DFT results

AlN (aluminum nitride) (space group Fm-3m, #225), at 1.5 GPa / DFT-r2SCAN / calculated smallest direct gap: 6.636 eV [experiment: AlN (F-43m): smallest direct gap = 5.93 eV (film, spectroscopic ellipsometry)]
Li3N (space group P6/mmm), -1% uniaxial strain along [0001] / HSE06@PBE / calculated band gap: 2.1 eV [experiment: unstrained Li3N (P6/mmm): band gap = 2.2 eV (300 K)]
WP (space group P63mc) / DFT-r2SCAN (remark: doubtful) / mean Fermi velocity: 4.632 10⁵ m/s
L10 FePt (space group P4/mmm), +1.5% biaxial strain in the (001) plane / PET-OMat-S (machine-learned potential) / volume: 13 Å³ per atom [experiment: unstrained FePt (P4/mmm): volume = 13.70 Å³/atom (diffraction)]
Zr2ScKO6 (space group Amm2, #38) / DFT-r2SCAN / volume: 14 Å³ per atom
zinc-blende SiGe, -2.25% biaxial strain in the (001) plane, other dimensions held / DFT-PBE / lowest optical phonon at the zone centre (negative if imaginary): 416.3 cm⁻¹
ZnMgSiGeO6 (space group R3, #146), +0.5% uniaxial strain along [0001] / rigid-ion Morse (force field) / volume: 10 Å³ per atom
GaBNP (space group P-6m2, #187) / PBE+D3 / formation energy: -0.1 eV per atom